Calculated properties

AgF16Li3O8Re4 [Pmm2, No. 25] | r²SCAN+rVV10 | volume 12.9 Å^3/atom
Rh3Pt/Ru(0001) under −2% strain at 200 °C and 10000 Pa | VASP (RPBE) (remark: counted from water less hydrogen) | O adsorbate energy 0.97 eV
GdIr5 [P6/mmm, No. 191] | r²SCAN (remark: the magnetic order is undecided) | total magnetic moment per atom 1.15 μB per atom
(1 0 -1) Te3Zr4 surface [C2/m, No. 12] | r²SCAN+rVV10 | surface formation energy 0.58 J m-2
tin in −1%-strained Al40Ga8N48 | VASP (PBEsol, Makov-Payne) | (+/−) CTL depth 0.385 eV | effective correlation energy U -0.173 eV | vertical (optical) ionisation energy 1.59 eV
ZrGe2N4 [R-3m] | HSE06 | calculated E_gap 2.42 eV
InScSi [Cmcm, No. 63] | r²SCAN | calculated E_gap 0.00 eV
Ag5CuPd2 [P4/mmm, No. 123] | r²SCAN | volume 15.9 Å^3/atom
S4SrW [I-42m, No. 121] | HSE06 | calculated E_g^dir 1.57 eV
FLuSe [Cmcm, No. 63] | HSE06 | calculated E_g^dir 4.10 eV
La3AsS3 [C2] | r²SCAN+rVV10 | energy above the lowest-energy combination of other phases -13 meV per atom
Ba3O5Sc2Se [P4/mmm, No. 123] | an optimally tuned hybrid (PBE-based, with a spin-orbit correction) | calculated lowest direct band gap minus fundamental band gap from the optimally tuned hybrid 0.12 eV
S2Sn [Fd-3m, No. 227] | HSE06+D3 | ΔE_f -0.51 eV atom⁻¹; vs experimental value: S2Sn (P-3m1): formation enthalpy = -153.6 kJ/mol (298 K)
NpGe2Si [P4/mmm] | r²SCAN | crystallographic density D_x 9.31 g/cm^3 | energy above the lowest-energy combination of other phases 93 meV per atom | cohesive energy E_c 4.50 eV atom⁻¹ | DOS at the Fermi level 0.59 per eV per atom
KHgF3 [R3m] | r²SCAN | volume 19.3 Å^3/atom; vs experimental value: KHgF3 (Cmmm): volume = 17.15 Å³/atom (diffraction)
Cr2CuO7 [P-1, No. 2] | r²SCAN+U (remark: the magnetic order is undecided) | total magnetic moment per atom 0.10 μB per atom